Simulation summary

When beta-NaFeO2-type lithium gallium diselenide is calculated with r2SCAN meta-GGA, the calculated E$_g$ is 2.73 eV. In the lab, LiGaSe2 (Pna21) shows a band gap of 3.13 eV (295 K, optical transmittance).
We ran HSE06 hybrid DFT on Sr$_4$V$_2$O$_4$(Se$_2$O$_5$)(SeO$_3$)$_4$ (space group Fdd2, orthorhombic) and found that its calculated E$_g$ is 4.24 eV. In the lab, it shows a band gap of 2.66 eV (powder, UV-vis diffuse reflectance).
We ran revPBE+D3 on CuV2S4 (space group Fd-3m) and found that its a-axis lattice constant is 9.637 Å. As measured, it has a = 9.808 Å (295 K, powder X-ray diffraction).
When L12 ErPt$_3$ is calculated with rev-vdW-DF2, the formation enthalpy is -1.09 eV/atom. Measurements on ErPt3 (Pm-3m) find a formation enthalpy of -370 kJ/mol (give or take 0.019, by direct synthesis calorimetry).
We ran HSE06+D3 on rhombohedral perovskite cesium tribromogermanate and found that its a-axis lattice constant is 7.782 Å and its unit-cell edge length c is 9.767 Å. In the lab, CsGeBr3 (R3m) shows a = 7.905, c = 9.976 Å (powder X-ray diffraction).
When barium dysprosium copper oxide (BaDy$_2$CuO$_5$) (space group Pnma, orthorhombic) is calculated with r2SCANh, the volume per atom is 13.6 Å³ per atom. Experiment gives it a volume of 13.81 Å³/atom (diffraction).
When garnet-type Co$_3$Al$_2$Si$_3$O$_{12}$ is calculated with r2SCAN+D3 (remark: D3 may have made this false), the elastic stiffness coefficient c$_{33}$ is 327 GPa, the elastic stiffness coefficient c$_{44}$ is 95.5 GPa and the elastic stiffness coefficient c$_{66}$ is 95.5 GPa.
We ran r2SCAN meta-GGA on MoPt2-type VPt2 (space group Immm) (remark: in its own antiferromagnetic order) and found that its magnetic moment is 0.00 μ_B/atom.
We ran PBE+D3 on LiCaAlF6 (space group P-31c) and found that its calculated lowest direct bandgap is 7.86 eV. In experiments on it, the band gap is 12.65 eV (single crystal, synchrotron VUV reflection and luminescence excitation spectra).
When hexagonal Na3Sb (space group P63/mmc) is calculated with revPBE+D3, the formation enthalpy is -0.45 eV/atom. Measurements on it find a formation enthalpy of -197.5 kJ/mol (298 K).
We ran B3LYP on zinc scandium sulfide (ZnSc$_2$S$_4$) (space group Fd$\bar{3}$m, cubic) and found that its calculated lowest direct bandgap is 2.01 eV. Measurements on it find an optical gap of 2.1 eV (at 300 K, by optical measurement).
We ran r2SCAN+rVV10 on jadarite (NaLiHSiB$_3$O$_8$) and found that its rigidity modulus μ of the isotropic aggregate is 38.3 GPa, its E$_{iso}$ is 94.8 GPa, its isotropic Poisson's ratio is 0.239, its elastic stiffness coefficient c$_{11}$ is 129 GPa, its elastic stiffness coefficient c$_{12}$ is 31.2 GPa and its elastic stiffness coefficient c$_{13}$ is 13.4 GPa.
When NaMnF$_3$ (sodium trifluoromanganate) (space group Pnma, orthorhombic) is calculated with r2SCAN+D4 (remark: in its own antiferromagnetic order), the magnetic moment is 0.00 μ_B/atom.
We ran DD-RSH-CAM with spin-orbit coupling on CsYTe$_3$O$_8$ (space group R$\bar{3}$, rhombohedral) (r2SCAN-optimized structure) and found that its calculated lowest direct bandgap is 5.85 eV.
We ran r2SCAN0 on Fe$_2$BP$_3$O$_{12}$ (space group P6$_3$/m, hexagonal) and found that its calculated lowest direct bandgap is 5.69 eV.
We ran HSE06 hybrid DFT on fayalite (iron(II) orthosilicate) and found that its volume per atom is 11.0 Å³ per atom. Experiment gives it a volume of 10.96 Å³/atom (296 K, diffraction).
When defect chalcopyrite zinc indium telluride (after r2SCAN+rVV10 structural relaxation) is calculated with r2SCANh, the calculated lowest direct bandgap is 1.87 eV. In the lab, it shows a smallest direct gap of 1.87 eV (reflectivity).
We ran vdW-DF-cx on ZrW$_2$O$_8$ (zirconium tungstate) (space group P2$_1$3, cubic) and found that its a-axis lattice constant is 9.223 Å. Measurements on ZrW2O8 (P213) find a = 9.154 Å (cubic).
We ran HSEsol on matlockite-type barium chlorofluoride (space group P4/nmm, tetragonal) and found that its calculated lowest direct bandgap is 6.65 eV.
When AlOCl (aluminum chloride oxide) (space group Pmmn, orthorhombic) is calculated with vdW-DF2, the calculated lowest direct bandgap is 5.47 eV.
When ZrGeTe$_4$ (space group Cmc2$_1$, orthorhombic) is calculated with vdW-DF2, the formation enthalpy is -0.47 eV/atom.
When RbFeMo2O8 (space group P-3m1) is calculated with r2SCAN meta-GGA (remark: in its own antiferromagnetic order), the magnetic moment is 0.00 μ_B/atom.
When BaTiSi$_3$O$_9$ (space group P$\bar{6}$c2, hexagonal) is calculated with RPBE, the elastic stiffness coefficient c$_{33}$ is 194 GPa, the elastic stiffness coefficient c$_{44}$ is 50.9 GPa and the elastic stiffness coefficient c$_{66}$ is 55.3 GPa.
When cesium mercury tin sulfide (Cs$_2$HgSn$_3$S$_8$) (space group P2$_1$2$_1$2$_1$, orthorhombic) (after r2SCAN+rVV10 structural relaxation) is calculated with HSE06 hybrid DFT, the calculated E$_g$ is 2.62 eV. Measurements on Cs2HgSn3S8 (P212121) find a band gap of 2.72 eV (orthorhombic).
We ran HSE06 hybrid DFT on the Pd-Zr-Sn compound Pd$_2$ZrSn (space group Fm$\bar{3}$m, cubic) and found that its a-axis lattice constant is 6.581 Å. As measured, Pd2ZrSn (Fm-3m) has a = 6.561 Å (cubic MnCu2Al-type full Heusler, 300 K, powder XRD).
When fluorite-type SrCl2 (space group Fm-3m) is calculated with GGA-PBE, the rigidity modulus μ of the isotropic aggregate is 13.3 GPa, the E$_{iso}$ is 35.2 GPa, the isotropic Poisson's ratio is 0.326, the elastic stiffness coefficient c$_{11}$ is 66.9 GPa, the elastic stiffness coefficient c$_{12}$ is 17.1 GPa and the elastic stiffness coefficient c$_{13}$ is 17.1 GPa. Experiment gives it a shear modulus of 14.34 GPa (fluorite, single crystal, 300 K, isotropic Hill average from single-crystal elastic constants, ultrasonic pulse), a Poisson's ratio of 0.313 (fluorite, 300 K, Hill average of single-crystal constants, pulse ultrasonic elastic constants), a C11 of 70.2 GPa and a C12 of 16.4 GPa.
When alpha-tellurium(IV) oxide is calculated with SCAN, the a-axis lattice constant is 4.832 Å and the unit-cell edge length c is 7.636 Å. Experimentally, TeO2 (P41212) has a = 4.79 Å (α (paratellurite), single crystal).
When CsCl-type TmZn is calculated with HSEsol, the rigidity modulus μ of the isotropic aggregate is 43.7 GPa, the E$_{iso}$ is 109 GPa, the isotropic Poisson's ratio is 0.248, the elastic stiffness coefficient c$_{11}$ is 108 GPa, the elastic stiffness coefficient c$_{12}$ is 54.4 GPa and the elastic stiffness coefficient c$_{13}$ is 54.4 GPa. In the lab, it shows a shear modulus of 38.1 GPa (single crystal, 300 K, Hill average of measured single-crystal elastic constants), a Young's modulus of 97 GPa (single crystal, 300 K, Hill average of measured single-crystal elastic constants), a Poisson's ratio of 0.27 (single crystal, 300 K, Hill average of measured single-crystal elastic constants), a C11 of 103 GPa (300 K) and a C12 of 55.23 GPa (300 K).
We ran RPBE on kesterite Cu2ZnGeS4 (space group I-4) and found that its volume per atom is 19.8 Å³ per atom.
When Be$_2$SiO$_4$ (beryllium orthosilicate) (space group R$\bar{3}$, rhombohedral) is calculated with LAK, the calculated E$_g$ is 6.71 eV. Experimentally, it has a band gap of 8.5 eV (single crystal, 300 K, estimate from VUV reflection and luminescence excitation spectra).
When Heusler Ni2VSn (space group Fm-3m) is calculated with rev-vdW-DF2, the formation enthalpy is -0.13 eV/atom.
We ran r2SCAN0 on c-boron monoarsenide and found that its incompressibility is 151 GPa. In the lab, it shows a bulk modulus of 142 GPa (cubic, single crystal).